Relaxed structures from a DFT study of Pt on Mo's site in MoTe2 (P63/mmc)

They can include metastable forms and reference structures, such as a clean host or a free molecule. Learned potentials proposed many of the starting structures, and made any amorphous part.

A periodic cell (Mo17PtTe36, charge -2), relaxed in r2SCAN+rVV10:
54
Lattice="10.6266 0 0 5.3133 9.2029 0 0 0 14.1809" pbc="T T T"
Te 5.325 0.97 1.526
Te 8.945 7.213 1.508
Te 12.359 7.197 1.522
Te 3.478 4.055 1.813
Te 7.131 4.067 1.823
Te 5.316 7.203 1.825
Te 1.837 0.95 1.908
Te 8.804 0.985 1.893
Te 10.603 4.192 1.91
Mo 3.836 1.913 3.541
Mo 6.799 1.901 3.54
Pt 10.647 2.067 3.542
Mo 5.297 5.1 3.541
Mo 12.443 5.446 3.542
Mo 8.775 5.489 3.54
Mo 7.368 7.928 3.543
Mo 13.899 7.994 3.544
Mo 10.646 8.197 3.542
Te 1.834 0.953 5.176
Te 8.803 0.987 5.192
Te 10.602 4.197 5.172
Te 3.478 4.056 5.27
Te 7.132 4.068 5.258
Te 5.315 7.202 5.26
Te 5.323 0.978 5.556
Te 8.944 7.216 5.576
Te 12.352 7.203 5.564
Te 3.534 2.047 8.832
Te 10.628 2.047 8.834
Te 7.092 2.051 8.835
Te 5.309 5.105 8.825
Te 8.849 5.106 8.835
Te 12.398 5.106 8.832
Te 7.075 8.178 8.832
Te 14.177 8.182 8.832
Te 10.629 8.183 8.866
Mo 1.775 1.021 10.632
Mo 5.316 1.049 10.632
Mo 8.86 1.026 10.632
Mo 3.541 4.091 10.633
Mo 7.082 4.094 10.634
Mo 10.627 4.099 10.632
Mo 12.42 7.149 10.633
Mo 5.315 7.154 10.631
Mo 8.841 7.152 10.633
Te 3.536 2.048 12.433
Te 7.091 2.049 12.433
Te 10.628 2.047 12.43
Te 5.307 5.111 12.44
Te 8.849 5.107 12.432
Te 12.397 5.106 12.433
Te 7.074 8.179 12.43
Te 10.63 8.182 12.399
Te 14.179 8.183 12.429

A periodic cell (Mo17PtTe36, charge -1, atomic moments summing to 0.9 μB), relaxed in r2SCAN+rVV10 with forces of up to 0.13 eV/Å left:
54
Lattice="10.6266 0 0 5.3133 9.2029 0 0 0 14.1809" pbc="T T T"
Te 5.324 0.988 1.566
Te 8.895 7.246 1.629
Te 5.332 7.105 1.732
Te 12.371 7.216 1.68
Te 3.515 4.071 1.797
Te 7.153 4.069 1.817
Te 10.607 4.188 1.804
Te 1.815 0.991 1.876
Te 8.874 1.026 1.917
Mo 3.779 1.944 3.545
Mo 6.848 1.932 3.543
Pt 10.72 2.178 3.545
Mo 5.325 5.106 3.544
Mo 12.389 5.271 3.545
Mo 8.87 5.384 3.545
Mo 7.147 8.003 3.544
Mo 14.15 8.019 3.544
Mo 10.607 8.265 3.545
Te 1.814 0.989 5.215
Te 8.871 1.025 5.172
Te 3.515 4.071 5.292
Te 7.155 4.069 5.269
Te 10.607 4.188 5.286
Te 5.332 7.104 5.357
Te 12.373 7.219 5.41
Te 5.323 0.989 5.522
Te 8.895 7.247 5.46
Te 3.547 2.051 8.84
Te 7.102 2.051 8.841
Te 10.638 2.053 8.835
Te 5.324 5.109 8.832
Te 8.864 5.116 8.841
Te 12.41 5.116 8.837
Te 7.087 8.186 8.842
Te 14.184 8.187 8.837
Te 10.637 8.187 8.854
Mo 1.78 1.033 10.635
Mo 5.328 1.04 10.636
Mo 8.878 1.032 10.635
Mo 3.557 4.099 10.635
Mo 7.096 4.1 10.636
Mo 10.641 4.099 10.636
Mo 5.324 7.156 10.634
Mo 8.863 7.165 10.635
Mo 12.419 7.164 10.633
Te 3.547 2.052 12.431
Te 7.104 2.051 12.432
Te 10.638 2.052 12.437
Te 5.323 5.112 12.439
Te 8.864 5.117 12.43
Te 12.409 5.117 12.432
Te 7.087 8.186 12.427
Te 10.64 8.184 12.416
Te 14.183 8.186 12.43

A periodic cell (Mo37PtTe76, atomic moments summing to 1.8 μB), relaxed in r2SCAN+rVV10 with forces of up to 0.12 eV/Å left:
114
Lattice="-12.3977 -9.2029 0 -14.1688 6.1353 0 -7.0844 0 -14.1809" pbc="T T T"
Te -23.048 -5.078 -12.454
Te -28.271 -2.076 -12.463
Te -21.253 -1.969 -12.474
Te -17.717 -2.01 -12.47
Te -10.684 -2.049 -12.512
Te -12.417 1.009 -12.474
Te -17.625 4.046 -12.506
Te -26.547 -5.126 -12.415
Te -15.948 -5.119 -12.428
Te -19.531 -5.03 -12.359
Te -24.776 -2.022 -12.425
Te -14.171 -2.044 -12.41
Te -26.567 1.028 -12.426
Te -19.48 1.048 -12.417
Te -15.936 1.012 -12.438
Te -23.034 1.067 -12.429
Te -21.249 4.144 -12.396
Te -17.632 -8.238 -12.348
Te -8.831 1.067 -12.262
Mo -15.793 -7.182 -10.634
Pt -19.316 -7.06 -10.635
Mo -28.33 -4.102 -10.635
Mo -24.783 -4.074 -10.636
Mo -14.173 -4.1 -10.634
Mo -17.683 -3.996 -10.636
Mo -21.383 -3.94 -10.636
Mo -9.015 -1.13 -10.635
Mo -26.551 -1.026 -10.634
Mo -22.994 -0.98 -10.636
Mo -19.473 -1.023 -10.636
Mo -15.97 -1.024 -10.635
Mo -12.369 -1.011 -10.634
Mo -14.162 2 -10.635
Mo -24.819 2.096 -10.636
Mo -21.26 2.068 -10.636
Mo -17.675 2.062 -10.636
Mo -10.778 2.115 -10.635
Mo -19.3 4.976 -10.636
Te -8.832 1.067 -9.007
Te -17.631 -8.24 -8.922
Te -19.532 -5.029 -8.911
Te -14.171 -2.044 -8.858
Te -19.481 1.046 -8.856
Te -21.248 4.144 -8.876
Te -14.15 4.077 -8.855
Te -23.048 -5.076 -8.818
Te -15.949 -5.119 -8.842
Te -12.397 -5.107 -8.843
Te -28.271 -2.077 -8.806
Te -10.684 -2.052 -8.759
Te -24.775 -2.022 -8.846
Te -21.254 -1.97 -8.798
Te -17.717 -2.011 -8.802
Te -15.936 1.012 -8.832
Te -12.416 1.009 -8.796
Te -23.033 1.066 -8.844
Te -17.624 4.045 -8.766
Te -19.48 -7.159 -5.347
Te -15.939 -7.159 -5.343
Te -12.396 -7.158 -5.339
Te -24.799 -4.088 -5.339
Te -21.253 -4.089 -5.344
Te -17.711 -4.091 -5.347
Te -14.17 -4.09 -5.34
Te -10.628 -4.094 -5.339
Te -23.027 -1.02 -5.339
Te -19.482 -1.018 -5.343
Te -15.938 -1.021 -5.34
Te -12.402 -1.025 -5.339
Te -8.856 -1.02 -5.348
Te -5.31 -1.022 -5.344
Te -21.256 2.044 -5.346
Te -17.711 2.045 -5.339
Te -10.623 2.043 -5.349
Te -14.17 2.05 -5.34
Te -15.936 5.112 -5.335
Mo -7.086 -2.046 -3.551
Mo -14.168 -8.178 -3.544
Mo -23.025 -5.114 -3.548
Mo -19.481 -5.114 -3.55
Mo -15.943 -5.113 -3.545
Mo -12.4 -5.114 -3.542
Mo -8.857 -5.113 -3.541
Mo -24.796 -2.045 -3.541
Mo -21.254 -2.043 -3.546
Mo -17.712 -2.045 -3.548
Mo -14.171 -2.046 -3.541
Mo -10.627 -2.046 -3.547
Mo -19.485 1.025 -3.546
Mo -15.939 1.024 -3.544
Mo -12.398 1.025 -3.549
Mo -8.854 1.024 -3.548
Mo -5.314 1.024 -3.545
Mo -17.711 4.092 -3.542
Mo -14.168 4.092 -3.537
Te -21.251 -4.091 -1.755
Te -19.481 -1.021 -1.751
Te -12.396 -1.02 -1.751
Te -8.853 -1.023 -1.753
Te -5.317 -1.023 -1.752
Te -10.626 2.043 -1.752
Te -15.938 -7.158 -1.745
Te -12.396 -7.158 -1.743
Te -24.791 -4.091 -1.743
Te -17.713 -4.089 -1.75
Te -14.17 -4.093 -1.746
Te -10.629 -4.09 -1.744
Te -7.085 -4.088 -1.748
Te -23.024 -1.025 -1.743
Te -15.943 -1.021 -1.748
Te -17.711 2.044 -1.749
Te -14.166 2.045 -1.743
Te -7.084 2.046 -1.749
Te -15.94 5.119 -1.741

A periodic cell (Mo37PtTe76, charge -1, atomic moments summing to 0.9 μB), relaxed in r2SCAN+rVV10:
114
Lattice="-12.3977 -9.2029 0 -14.1688 6.1353 0 -7.0844 0 -14.1809" pbc="T T T"
Te -17.476 -8.282 -12.561
Te -28.243 -2.09 -12.504
Te -10.708 -2.097 -12.486
Te -23.048 1.026 -12.453
Te -12.486 0.992 -12.494
Te -9.087 0.976 -12.519
Te -17.655 4.016 -12.493
Te -21.271 4.086 -12.467
Te -26.549 -5.137 -12.42
Te -23.021 -5.073 -12.419
Te -16.015 -5.104 -12.381
Te -21.251 -2.077 -12.398
Te -17.757 -2.076 -12.42
Te -14.215 -2.066 -12.419
Te -24.773 -2.036 -12.416
Te -26.602 1.007 -12.433
Te -19.505 0.997 -12.416
Te -15.969 0.988 -12.445
Te -19.512 -5.383 -12.031
Pt -19.457 -7.915 -10.915
Mo -15.754 -7.198 -10.671
Mo -28.342 -4.102 -10.657
Mo -8.971 -1.058 -10.708
Mo -12.42 -1.027 -10.652
Mo -21.292 2.059 -10.662
Mo -10.835 2.095 -10.663
Mo -19.386 5.058 -10.714
Mo -24.793 -4.084 -10.623
Mo -14.186 -4.106 -10.624
Mo -26.572 -1.04 -10.636
Mo -23.012 -0.977 -10.628
Mo -19.488 -1.041 -10.6
Mo -15.988 -1.023 -10.628
Mo -24.825 2.038 -10.648
Mo -17.71 2.033 -10.644
Mo -14.198 1.991 -10.643
Mo -21.359 -4.031 -10.522
Mo -17.71 -3.988 -10.513
Te -17.675 -8.144 -9.003
Te -8.881 1.114 -9.038
Te -19.517 1.052 -8.856
Te -21.268 4.147 -8.922
Te -14.185 4.064 -8.864
Te -15.943 -5.154 -8.824
Te -23.093 -5.124 -8.786
Te -12.409 -5.124 -8.839
Te -28.282 -2.096 -8.806
Te -14.191 -2.052 -8.85
Te -24.785 -2.028 -8.842
Te -21.285 -1.982 -8.776
Te -10.655 -2.045 -8.849
Te -15.965 1.017 -8.831
Te -12.456 0.99 -8.814
Te -23.039 1.064 -8.839
Te -17.707 4.077 -8.846
Te -17.721 -1.975 -8.747
Te -19.512 -4.891 -8.635
Te -19.483 -7.158 -5.355
Te -21.26 -4.087 -5.357
Te -17.703 -4.088 -5.357
Te -19.482 -1.019 -5.351
Te -8.861 -1.021 -5.355
Te -5.315 -1.02 -5.355
Te -21.257 2.048 -5.353
Te -10.628 2.039 -5.353
Te -15.939 -7.16 -5.343
Te -12.398 -7.162 -5.34
Te -24.802 -4.087 -5.345
Te -14.167 -4.09 -5.346
Te -10.633 -4.091 -5.347
Te -23.031 -1.02 -5.344
Te -15.932 -1.022 -5.342
Te -12.399 -1.029 -5.345
Te -17.712 2.045 -5.348
Te -14.171 2.046 -5.346
Te -15.942 5.111 -5.341
Mo -23.026 -5.116 -3.555
Mo -19.48 -5.106 -3.565
Mo -8.86 -5.107 -3.552
Mo -21.253 -2.042 -3.556
Mo -17.709 -2.044 -3.555
Mo -7.088 -2.043 -3.558
Mo -19.487 1.026 -3.554
Mo -12.4 1.019 -3.552
Mo -8.857 1.021 -3.555
Mo -5.318 1.022 -3.553
Mo -17.718 4.09 -3.552
Mo -14.169 -8.181 -3.542
Mo -15.938 -5.107 -3.548
Mo -12.398 -5.115 -3.547
Mo -24.796 -2.045 -3.542
Mo -14.166 -2.05 -3.544
Mo -10.627 -2.047 -3.549
Mo -15.94 1.024 -3.548
Mo -14.171 4.087 -3.546
Te -15.949 -7.152 -1.757
Te -24.792 -4.1 -1.754
Te -21.251 -4.092 -1.764
Te -17.714 -4.088 -1.756
Te -7.088 -4.087 -1.756
Te -23.017 -1.016 -1.757
Te -19.48 -1.02 -1.76
Te -15.941 -1.024 -1.75
Te -8.855 -1.023 -1.756
Te -5.321 -1.022 -1.759
Te -17.716 2.044 -1.756
Te -10.626 2.04 -1.759
Te -7.089 2.052 -1.762
Te -15.946 5.107 -1.751
Te -12.397 -7.159 -1.74
Te -14.163 -4.096 -1.743
Te -10.631 -4.093 -1.747
Te -12.395 -1.024 -1.749
Te -14.168 2.042 -1.749

A periodic cell (Mo37PtTe76, atomic moments summing to 1.8 μB), relaxed in r2SCAN+rVV10:
114
Lattice="-12.3977 -9.2029 0 -14.1688 6.1353 0 -7.0844 0 -14.1809" pbc="T T T"
Te -28.291 -2.069 -12.453
Te -10.692 -2.053 -12.515
Te -17.723 -2.012 -12.461
Te -21.262 -1.937 -12.488
Te -12.422 0.995 -12.491
Te -17.609 4.044 -12.521
Te -17.641 -8.262 -12.354
Te -26.533 -5.127 -12.409
Te -23.026 -5.089 -12.429
Te -15.949 -5.116 -12.436
Te -19.535 -5.025 -12.356
Te -24.776 -2.019 -12.433
Te -14.177 -2.049 -12.411
Te -26.571 1.024 -12.428
Te -15.929 1.005 -12.434
Te -23.037 1.077 -12.437
Te -19.472 1.056 -12.418
Te -21.246 4.145 -12.386
Te -8.823 1.06 -12.257
Mo -15.832 -7.164 -10.634
Pt -19.289 -7.052 -10.634
Mo -28.334 -4.11 -10.636
Mo -24.772 -4.06 -10.636
Mo -14.178 -4.106 -10.634
Mo -17.678 -4.007 -10.634
Mo -21.345 -3.883 -10.635
Mo -9.027 -1.14 -10.634
Mo -26.559 -1.027 -10.636
Mo -23.012 -0.96 -10.638
Mo -19.48 -1.01 -10.636
Mo -15.97 -1.027 -10.634
Mo -12.379 -1.01 -10.633
Mo -14.148 1.991 -10.635
Mo -24.816 2.098 -10.636
Mo -21.261 2.063 -10.637
Mo -17.668 2.074 -10.637
Mo -10.796 2.058 -10.633
Mo -19.271 4.957 -10.635
Te -8.822 1.061 -9.009
Te -17.642 -8.263 -8.913
Te -19.536 -5.023 -8.913
Te -14.178 -2.05 -8.855
Te -19.472 1.057 -8.856
Te -21.246 4.143 -8.885
Te -14.135 4.076 -8.862
Te -23.028 -5.087 -8.839
Te -15.95 -5.116 -8.832
Te -12.399 -5.112 -8.843
Te -28.29 -2.069 -8.817
Te -10.692 -2.056 -8.754
Te -24.774 -2.017 -8.84
Te -17.725 -2.011 -8.808
Te -21.262 -1.934 -8.785
Te -15.931 1.006 -8.837
Te -12.425 0.995 -8.776
Te -23.035 1.076 -8.839
Te -17.608 4.041 -8.751
Te -19.48 -7.16 -5.346
Te -15.939 -7.16 -5.343
Te -12.397 -7.159 -5.342
Te -24.798 -4.09 -5.34
Te -21.254 -4.087 -5.345
Te -17.711 -4.09 -5.345
Te -14.17 -4.09 -5.342
Te -10.629 -4.094 -5.339
Te -23.028 -1.021 -5.339
Te -19.482 -1.019 -5.342
Te -15.939 -1.021 -5.34
Te -12.402 -1.024 -5.339
Te -8.858 -1.02 -5.35
Te -5.311 -1.022 -5.344
Te -21.256 2.044 -5.346
Te -17.711 2.044 -5.338
Te -10.623 2.044 -5.346
Te -14.171 2.05 -5.339
Te -15.935 5.112 -5.336
Mo -7.087 -2.046 -3.552
Mo -14.167 -8.179 -3.544
Mo -23.023 -5.113 -3.547
Mo -19.481 -5.115 -3.55
Mo -15.941 -5.114 -3.545
Mo -12.4 -5.115 -3.543
Mo -8.856 -5.113 -3.542
Mo -24.796 -2.045 -3.543
Mo -21.253 -2.043 -3.547
Mo -17.712 -2.045 -3.546
Mo -14.171 -2.046 -3.542
Mo -10.626 -2.045 -3.548
Mo -19.485 1.024 -3.545
Mo -15.938 1.023 -3.542
Mo -12.398 1.025 -3.548
Mo -8.853 1.022 -3.548
Mo -5.313 1.024 -3.545
Mo -17.71 4.092 -3.543
Mo -14.168 4.091 -3.537
Te -21.25 -4.091 -1.754
Te -12.397 -1.019 -1.752
Te -8.855 -1.024 -1.753
Te -5.319 -1.024 -1.754
Te -10.625 2.042 -1.753
Te -15.938 -7.158 -1.746
Te -12.397 -7.158 -1.745
Te -24.791 -4.09 -1.745
Te -17.714 -4.091 -1.75
Te -14.17 -4.091 -1.746
Te -10.629 -4.09 -1.746
Te -7.085 -4.088 -1.748
Te -23.025 -1.024 -1.745
Te -19.483 -1.021 -1.749
Te -15.944 -1.021 -1.746
Te -17.712 2.045 -1.749
Te -14.167 2.046 -1.742
Te -7.084 2.046 -1.75
Te -15.941 5.117 -1.742

A periodic cell (Mo37PtTe76, charge -2), relaxed in r2SCAN+rVV10:
114
Lattice="-12.3977 -9.2029 0 -14.1688 6.1353 0 -7.0844 0 -14.1809" pbc="T T T"
Te -17.463 -8.242 -12.533
Te -28.244 -2.069 -12.486
Te -10.701 -2.099 -12.494
Te -12.486 1 -12.491
Te -9.1 0.963 -12.532
Te -17.644 4.032 -12.494
Te -21.254 4.101 -12.454
Te -26.538 -5.122 -12.408
Te -22.998 -5.068 -12.417
Te -15.957 -5.072 -12.414
Te -21.23 -2.075 -12.395
Te -17.734 -2.085 -12.4
Te -24.755 -2.031 -12.421
Te -14.2 -2.045 -12.412
Te -26.58 1.007 -12.419
Te -23.027 1.03 -12.443
Te -19.484 1.005 -12.417
Te -15.965 1.005 -12.445
Te -19.479 -5.424 -12.006
Pt -19.48 -7.955 -10.916
Mo -15.731 -7.107 -10.661
Mo -28.342 -4.092 -10.65
Mo -8.983 -1.063 -10.709
Mo -21.263 2.06 -10.659
Mo -10.836 2.103 -10.664
Mo -19.357 5.073 -10.709
Mo -24.77 -4.068 -10.622
Mo -14.172 -4.087 -10.621
Mo -26.543 -1.054 -10.629
Mo -22.999 -0.981 -10.626
Mo -19.477 -1.032 -10.6
Mo -15.974 -0.996 -10.624
Mo -12.398 -1.018 -10.649
Mo -14.194 2 -10.638
Mo -24.807 2.054 -10.643
Mo -17.699 2.053 -10.638
Mo -21.329 -4.036 -10.529
Mo -17.632 -4.034 -10.527
Te -17.681 -8.092 -9.031
Te -8.885 1.113 -9.035
Te -14.169 4.081 -8.867
Te -21.254 4.161 -8.929
Te -23.067 -5.117 -8.796
Te -15.89 -5.12 -8.795
Te -12.386 -5.12 -8.845
Te -28.281 -2.075 -8.809
Te -24.763 -2.026 -8.829
Te -21.258 -1.994 -8.781
Te -17.708 -2.003 -8.771
Te -14.177 -2.032 -8.85
Te -10.644 -2.039 -8.834
Te -15.961 1.031 -8.822
Te -12.45 0.999 -8.811
Te -23.018 1.064 -8.841
Te -19.497 1.055 -8.849
Te -17.7 4.098 -8.831
Te -19.48 -4.92 -8.624
Te -19.484 -7.159 -5.354
Te -21.258 -4.088 -5.359
Te -17.702 -4.089 -5.357
Te -19.479 -1.02 -5.353
Te -8.858 -1.021 -5.354
Te -5.314 -1.018 -5.355
Te -21.255 2.048 -5.354
Te -15.938 -7.158 -5.343
Te -12.397 -7.161 -5.338
Te -24.799 -4.087 -5.341
Te -14.163 -4.087 -5.344
Te -10.631 -4.09 -5.345
Te -23.029 -1.02 -5.342
Te -15.93 -1.022 -5.341
Te -12.397 -1.027 -5.342
Te -17.71 2.046 -5.346
Te -14.169 2.048 -5.343
Te -10.627 2.041 -5.35
Te -15.939 5.113 -5.34
Mo -19.48 -5.106 -3.564
Mo -21.25 -2.044 -3.554
Mo -17.707 -2.045 -3.552
Mo -7.085 -2.043 -3.556
Mo -19.485 1.026 -3.553
Mo -8.856 1.02 -3.552
Mo -5.318 1.023 -3.551
Mo -17.716 4.092 -3.55
Mo -14.168 -8.181 -3.539
Mo -23.024 -5.115 -3.549
Mo -15.935 -5.107 -3.546
Mo -12.396 -5.116 -3.543
Mo -8.856 -5.105 -3.55
Mo -24.795 -2.044 -3.538
Mo -14.163 -2.048 -3.539
Mo -10.625 -2.047 -3.546
Mo -15.938 1.024 -3.546
Mo -12.399 1.02 -3.548
Mo -14.17 4.088 -3.541
Te -15.949 -7.151 -1.754
Te -21.248 -4.09 -1.759
Te -17.714 -4.088 -1.754
Te -7.083 -4.085 -1.752
Te -23.014 -1.015 -1.754
Te -19.479 -1.02 -1.757
Te -8.853 -1.023 -1.752
Te -5.32 -1.021 -1.755
Te -17.715 2.044 -1.754
Te -10.626 2.041 -1.754
Te -7.089 2.054 -1.759
Te -12.397 -7.159 -1.735
Te -24.792 -4.096 -1.746
Te -14.161 -4.095 -1.739
Te -10.629 -4.093 -1.744
Te -15.94 -1.024 -1.747
Te -12.394 -1.024 -1.744
Te -14.168 2.043 -1.744
Te -15.946 5.108 -1.745

A periodic cell (Mo37PtTe76, charge -1, atomic moments summing to 0.9 μB), relaxed in r2SCAN+rVV10:
114
Lattice="-12.3977 -9.2029 0 -14.1688 6.1353 0 -7.0844 0 -14.1809" pbc="T T T"
Te -17.481 -8.28 -12.56
Te -28.251 -2.086 -12.492
Te -10.711 -2.1 -12.491
Te -23.049 1.028 -12.451
Te -12.5 0.981 -12.508
Te -9.089 0.963 -12.53
Te -17.656 4.018 -12.495
Te -21.27 4.084 -12.47
Te -26.549 -5.138 -12.42
Te -23.006 -5.078 -12.404
Te -16.006 -5.102 -12.389
Te -21.25 -2.054 -12.41
Te -17.757 -2.083 -12.407
Te -14.216 -2.069 -12.419
Te -24.772 -2.04 -12.418
Te -26.599 1.004 -12.43
Te -19.501 1.002 -12.421
Te -15.974 0.988 -12.447
Te -19.515 -5.381 -12.031
Pt -19.463 -7.912 -10.917
Mo -15.771 -7.178 -10.668
Mo -28.348 -4.105 -10.656
Mo -8.972 -1.062 -10.712
Mo -12.422 -1.028 -10.653
Mo -21.286 2.058 -10.663
Mo -10.849 2.054 -10.67
Mo -19.387 5.059 -10.714
Mo -24.796 -4.084 -10.625
Mo -14.188 -4.109 -10.621
Mo -26.568 -1.043 -10.633
Mo -23.016 -0.974 -10.628
Mo -19.492 -1.03 -10.6
Mo -15.983 -1.02 -10.627
Mo -24.826 2.043 -10.646
Mo -17.712 2.039 -10.644
Mo -14.201 1.988 -10.644
Mo -21.33 -3.99 -10.526
Mo -17.693 -4.01 -10.507
Te -17.686 -8.145 -9.002
Te -8.883 1.106 -9.037
Te -19.515 1.058 -8.852
Te -21.269 4.145 -8.923
Te -14.182 4.063 -8.865
Te -15.931 -5.152 -8.808
Te -23.073 -5.132 -8.812
Te -12.404 -5.126 -8.838
Te -28.291 -2.094 -8.812
Te -14.192 -2.053 -8.849
Te -24.782 -2.035 -8.838
Te -21.282 -1.965 -8.766
Te -17.721 -1.976 -8.757
Te -10.655 -2.042 -8.845
Te -15.969 1.018 -8.831
Te -12.466 0.983 -8.806
Te -23.039 1.065 -8.839
Te -17.711 4.08 -8.842
Te -19.508 -4.886 -8.627
Te -19.484 -7.158 -5.355
Te -21.261 -4.087 -5.357
Te -17.702 -4.087 -5.356
Te -19.48 -1.019 -5.352
Te -8.86 -1.02 -5.357
Te -5.316 -1.018 -5.357
Te -21.257 2.048 -5.356
Te -10.627 2.039 -5.353
Te -15.939 -7.159 -5.345
Te -12.399 -7.162 -5.341
Te -24.799 -4.089 -5.345
Te -14.166 -4.089 -5.345
Te -10.632 -4.09 -5.349
Te -23.032 -1.02 -5.345
Te -15.931 -1.023 -5.341
Te -12.399 -1.029 -5.345
Te -17.712 2.045 -5.349
Te -14.17 2.046 -5.346
Te -15.942 5.112 -5.344
Mo -23.026 -5.118 -3.552
Mo -19.48 -5.106 -3.564
Mo -8.859 -5.106 -3.553
Mo -21.253 -2.044 -3.557
Mo -17.708 -2.045 -3.553
Mo -7.088 -2.043 -3.559
Mo -19.487 1.026 -3.555
Mo -12.399 1.019 -3.551
Mo -8.857 1.02 -3.554
Mo -5.318 1.023 -3.553
Mo -17.718 4.09 -3.554
Mo -14.169 -8.182 -3.543
Mo -15.937 -5.108 -3.547
Mo -12.398 -5.116 -3.547
Mo -24.797 -2.047 -3.542
Mo -14.165 -2.05 -3.541
Mo -10.626 -2.048 -3.549
Mo -15.94 1.023 -3.548
Mo -14.171 4.087 -3.547
Te -15.949 -7.152 -1.757
Te -24.793 -4.099 -1.752
Te -21.251 -4.091 -1.763
Te -17.714 -4.088 -1.754
Te -7.088 -4.086 -1.756
Te -23.017 -1.015 -1.759
Te -19.481 -1.02 -1.76
Te -8.855 -1.024 -1.755
Te -5.322 -1.022 -1.759
Te -17.717 2.044 -1.757
Te -10.627 2.04 -1.756
Te -7.089 2.053 -1.762
Te -15.947 5.106 -1.751
Te -12.398 -7.159 -1.74
Te -14.163 -4.096 -1.741
Te -10.631 -4.093 -1.747
Te -15.941 -1.023 -1.749
Te -12.394 -1.024 -1.748
Te -14.168 2.042 -1.749

A periodic cell (Mo37PtTe76, charge +1, atomic moments summing to 0.9 μB), relaxed in r2SCAN+rVV10:
114
Lattice="-12.3977 -9.2029 0 -14.1688 6.1353 0 -7.0844 0 -14.1809" pbc="T T T"
Te -23.077 -5.055 -12.469
Te -28.293 -2.052 -12.452
Te -21.268 -1.974 -12.479
Te -17.715 -2.027 -12.461
Te -10.634 -2.016 -12.483
Te -12.392 1.032 -12.477
Te -17.657 4.052 -12.483
Te -17.609 -8.275 -12.402
Te -26.57 -5.121 -12.412
Te -15.947 -5.11 -12.432
Te -19.56 -5.04 -12.353
Te -24.793 -2.011 -12.431
Te -14.152 -2.028 -12.409
Te -26.563 1.047 -12.432
Te -19.48 1.03 -12.414
Te -15.932 1.011 -12.438
Te -23.039 1.058 -12.433
Te -21.242 4.09 -12.45
Te -8.77 1.122 -12.244
Mo -15.863 -7.175 -10.636
Pt -19.171 -7.058 -10.635
Mo -28.358 -4.089 -10.635
Mo -24.802 -4.06 -10.636
Mo -14.17 -4.091 -10.635
Mo -17.707 -4.027 -10.635
Mo -21.419 -3.947 -10.636
Mo -8.885 -1.117 -10.635
Mo -26.564 -1.002 -10.636
Mo -23.011 -0.977 -10.636
Mo -19.483 -1.04 -10.636
Mo -15.963 -1.022 -10.636
Mo -12.344 -0.977 -10.636
Mo -14.155 2.001 -10.635
Mo -24.804 2.104 -10.636
Mo -21.267 2.069 -10.635
Mo -17.685 2.06 -10.636
Mo -10.759 2.154 -10.636
Mo -19.406 4.964 -10.635
Te -8.771 1.123 -9.027
Te -17.609 -8.274 -8.869
Te -19.56 -5.04 -8.917
Te -14.153 -2.027 -8.863
Te -19.481 1.028 -8.857
Te -14.171 4.083 -8.859
Te -23.077 -5.055 -8.802
Te -15.948 -5.11 -8.839
Te -12.393 -5.089 -8.839
Te -28.293 -2.052 -8.819
Te -24.793 -2.011 -8.841
Te -21.269 -1.974 -8.793
Te -17.716 -2.027 -8.81
Te -10.635 -2.017 -8.787
Te -15.933 1.011 -8.834
Te -12.392 1.032 -8.794
Te -23.039 1.059 -8.838
Te -21.242 4.09 -8.82
Te -17.656 4.051 -8.786
Te -19.479 -7.159 -5.342
Te -15.939 -7.158 -5.342
Te -12.396 -7.156 -5.343
Te -24.8 -4.089 -5.341
Te -21.254 -4.087 -5.344
Te -17.714 -4.09 -5.346
Te -14.171 -4.088 -5.342
Te -10.627 -4.09 -5.339
Te -23.028 -1.019 -5.339
Te -19.483 -1.017 -5.341
Te -15.94 -1.022 -5.342
Te -12.399 -1.025 -5.341
Te -8.854 -1.017 -5.343
Te -5.311 -1.023 -5.337
Te -21.258 2.043 -5.339
Te -17.713 2.046 -5.338
Te -14.17 2.049 -5.342
Te -10.618 2.042 -5.347
Te -15.938 5.112 -5.338
Mo -23.024 -5.114 -3.55
Mo -12.395 1.025 -3.551
Mo -14.165 -8.177 -3.547
Mo -19.482 -5.114 -3.548
Mo -15.943 -5.112 -3.546
Mo -12.399 -5.112 -3.545
Mo -8.859 -5.113 -3.539
Mo -24.797 -2.044 -3.544
Mo -21.254 -2.042 -3.546
Mo -17.713 -2.044 -3.548
Mo -14.171 -2.044 -3.544
Mo -10.625 -2.044 -3.546
Mo -7.086 -2.046 -3.546
Mo -19.484 1.025 -3.543
Mo -15.939 1.023 -3.545
Mo -8.851 1.024 -3.543
Mo -5.311 1.025 -3.542
Mo -17.708 4.092 -3.541
Mo -14.169 4.091 -3.541
Te -24.792 -4.092 -1.751
Te -21.253 -4.091 -1.755
Te -17.716 -4.089 -1.751
Te -12.397 -1.018 -1.752
Te -10.626 2.044 -1.753
Te -15.934 -7.155 -1.747
Te -12.396 -7.156 -1.747
Te -14.171 -4.089 -1.749
Te -10.632 -4.089 -1.745
Te -7.086 -4.089 -1.745
Te -23.026 -1.025 -1.745
Te -19.483 -1.021 -1.75
Te -15.944 -1.021 -1.749
Te -8.855 -1.023 -1.749
Te -5.315 -1.023 -1.749
Te -17.71 2.046 -1.748
Te -14.167 2.043 -1.749
Te -7.083 2.048 -1.746
Te -15.938 5.121 -1.744
